Ba3Dy2P4S16 (Pbcn) by SCAN -> lattice constant a 19.222 Å, lattice constant b 10.304 Å, lattice constant c 12.671 Å [observed: a = 19.112, b = 10.265, c = 12.602 Å (293 K, diffraction, on the paper's own axes)]
Th3N4 (thorium(IV) nitride) (R-3m, no. 166) by BLYP -> lattice constant a 3.913 Å, lattice constant c 28.208 Å [observed: a = 3.871, c = 27.385 Å (hR7)]
neodymium orthoferrite perovskite by PBE+D3 -> lattice constant a 5.658 Å, lattice constant b 7.751 Å, lattice constant c 5.431 Å [observed: a = 5.589, b = 7.762, c = 5.449 Å (293 K, diffraction, on the paper's own axes)]
orthorhombic perovskite terbium scandate by PBE+D3 -> lattice constant a 5.729 Å, lattice constant b 7.915 Å, lattice constant c 5.435 Å [observed: a = 5.729, b = 7.917, c = 5.465 Å (diffraction, on the paper's own axes)]
Magnéli phase tetravanadium heptoxide by PBE+U -> lattice constant a 5.608 Å, lattice constant b 6.929 Å, lattice constant c 7.042 Å, cell angle α 63.24 degrees, cell angle β 71.45 degrees, cell angle γ 76.47 degrees [observed: a = 5.504 Å (four-circle X-ray diffraction, on the paper's own axes)]
zircon-type ytterbium orthovanadate by SCAN -> lattice constant a 7.013 Å, lattice constant c 6.209 Å [observed: a = 7.02, c = 6.23 Å (ZrSiO4 type)]
B2 MgAg by r2SCAN+rVV10 -> lattice constant a 3.289 Å [observed: a = 3.32 Å (B2)]
AlTi4N3 MAX phase by vdW-DF3-opt2 -> lattice constant a 2.975 Å, lattice constant c 23.335 Å [observed: a = 2.99, c = 23.37 Å]
K2Si2O5 (potassium disilicate) (Cc, no. 9) by SCAN -> lattice constant a 16.341 Å, lattice constant b 11.231 Å, lattice constant c 9.917 Å, cell angle β 116.10 degrees
K2SiO3 (P21/c) by vdW-DF-cx -> lattice constant a 6.270 Å, lattice constant b 12.791 Å, lattice constant c 15.736 Å, cell angle β 107.41 degrees
orthorhombic cadmium stannate by optB86b-vdW -> lattice constant a 5.612 Å, lattice constant b 9.968 Å, lattice constant c 3.215 Å [observed: a = 5.546, b = 9.888, c = 3.193 Å (diffraction, on the paper's own axes)]
α-antimony(III) oxide by PBEsol -> lattice constant a 11.065 Å [observed: a = 11.14 Å (senarmontite)]
MoF5 (molybdenum pentafluoride) (C2/m, no. 12) by PBE+D3 (remark: D3 may have made this false) -> lattice constant a 9.707 Å, lattice constant b 14.393 Å, lattice constant c 5.279 Å, cell angle β 94.79 degrees [observed: a = 9.472, b = 14.12, c = 5.086 Å (single crystal, 100 K, single-crystal XRD, on the paper's own axes)]
α-Zn3P2 (P42/nmc) by LAK -> lattice constant a 8.128 Å, lattice constant c 11.481 Å [observed: a = 8.113, c = 11.473 Å (tetragonal)]
Zr2Co (I4/mcm, no. 140) by optB88-vdW -> lattice constant a 6.297 Å, lattice constant c 5.510 Å [observed: a = 6.364, c = 5.518 Å (diffraction)]
L21-Ni2TiAl by HSE06+D3 -> lattice constant a 5.752 Å [observed: a = 5.87 Å (Cu2AlMn type (L21))]
half-Heusler LaPdBi by r2SCANh -> lattice constant a 6.913 Å [observed: a = 6.82 Å]
Rb2CuVS4 (Fddd) by r2SCANh -> lattice constant a 5.434 Å, lattice constant b 13.430 Å, lattice constant c 23.561 Å [observed: a = 5.448, b = 13.31, c = 23.431 Å (293 K, diffraction, on the paper's own axes)]
AlB2-type manganese diboride by rev-vdW-DF2 -> lattice constant a 2.990 Å, lattice constant c 2.942 Å [observed: a = 3.007, c = 3.037 Å (AlB2 type)]
Mn3Sn (P63/mmc, no. 194) by HSEsol -> lattice constant a 5.876 Å, lattice constant c 4.712 Å [observed: a = 5.665, c = 4.533 Å (Ni3Sn (D0_19) type, Mn-saturated at 490-640 C, X-ray diffraction)]
KSb5S8 (Pc, no. 7) by r2SCAN+D4 -> lattice constant a 8.228 Å, lattice constant b 19.483 Å, lattice constant c 12.138 Å, cell angle β 131.32 degrees
RuO2 (P42/mnm) by optB88-vdW -> lattice constant a 4.511 Å, lattice constant c 3.129 Å [observed: a = 4.51, c = 3.11 Å (tetragonal)]
ThSi2-type barium digermanide by vdW-DF-cx -> lattice constant a 4.721 Å, lattice constant c 14.672 Å [observed: a = 4.769, c = 14.737 Å (diffraction)]
matlockite-type strontium chlorofluoride (P4/nmm, no. 129) by r2SCAN0 -> lattice constant a 4.111 Å, lattice constant c 6.958 Å [observed: a = 4.11 Å (E0_1 type)]
Cu3SbSe4 (I-42m, no. 121) by PBEsol -> lattice constant a 5.628 Å, lattice constant c 11.180 Å [observed: a = 5.654, c = 11.256 Å (298 K)]
SrCd2Sb2 (P-3m1) by SCAN -> lattice constant a 4.713 Å, lattice constant c 7.812 Å [observed: a = 4.709, c = 7.822 Å (diffraction)]
alpha-LFP by optB86b-vdW -> lattice constant a 10.266 Å, lattice constant b 6.000 Å, lattice constant c 4.690 Å [observed: a = 10.316, b = 6.01, c = 4.699 Å (293 K, diffraction, on the paper's own axes)]
Re2Al (I4/mmm, no. 139) by r2SCAN -> lattice constant a 2.984 Å, lattice constant c 9.564 Å [observed: a = 2.98, c = 9.58 Å (powder)]
neighborite (sodium magnesium fluoride) by PBE0 -> lattice constant a 5.506 Å, lattice constant b 7.675 Å, lattice constant c 5.358 Å [observed: a = 5.492, b = 7.674, c = 5.365 Å (diffraction, on the paper's own axes)]
HoPt2 (Fd-3m) by LDA -> lattice constant a 7.509 Å [observed: a = 7.591 Å (powder X-ray diffraction)]
WCl6 (R-3) by LAK -> lattice constant a 6.123 Å, lattice constant c 16.742 Å [observed: a = 6.088, c = 16.68 Å (α)]
LiYbW2O8 (P2/c, no. 13) by r2SCAN+D3 -> lattice constant a 4.954 Å, lattice constant b 5.816 Å, lattice constant c 10.795 Å, cell angle β 114.58 degrees